DFT results

Calculations on hexagonal lutetium phosphate [P6_222] with r²SCAN yield an E_form of -3.2 eV per atom. In the lab, LuPO4 (I41/amd) shows a formation enthalpy of -1956 kJ/mol (powder, 298.15 K, oxide-melt solution calorimetry). Calculations on trigonal ZnSi6C6 [P-3m1] (spin-unpolarized) with HSE06 yield an E_form of -0.1 eV per atom. With r²SCAN, we obtain for Rh2H3 [R-3c] an E_form of 0.1 eV per atom. With BEEF-vdW, we obtain for orthorhombic Ga2BiSb2 [Cmc2_1] an E_form of -0.1 eV per atom. With r2SCAN+rVV10, we obtain for monoclinic W3TeSe4S [Cm] an E_form of -0.6 eV per atom. Calculations on orthorhombic K3TaNb2B6O18 [Pmn2_1] with r²SCAN yield an E_form of -2.7 eV per atom. Calculations on monoclinic Li2BiSbSe4 [P2_1/m] with r2SCAN+rVV10 yield an E_form of -0.7 eV per atom. With optB86b-vdW, we obtain for trigonal hafnium tungstate [P-3m1] an E_form of -2.6 eV per atom. With r²SCAN, we obtain for orthorhombic CsRbPbSnBi2 [P2_12_12_1] an E_form of -0.4 eV per atom. Calculations on CuVO2 [C2/m] with r2SCAN+U yield an E_form of -1.8 eV per atom. Calculations on monoclinic Ti2TeO6 [C2] with r2SCAN+rVV10 yield an E_form of -2.6 eV per atom. Calculations on tetragonal ZrNb2Sn [P4_2/mmc] with r²SCAN yield an E_form of -0.2 eV per atom. Calculations on hexagonal HfCuSn [P6_3mc] with r²SCAN yield an E_form of -0.3 eV per atom. With LAK, we obtain for CaSiP2 [I-42d] an E_form of -0.8 eV per atom. With r2SCAN+rVV10, we obtain for tetragonal tin dioxide [P4_2/mmc] an E_form of -1.1 eV per atom. When SnO2 (tetragonal, P42/mnm) is measured, the formation enthalpy is -580.7 kJ/mol (298 K). Calculations on triclinic Li5Ta3O10 [P-1] with r²SCAN yield an E_form of -2.8 eV per atom.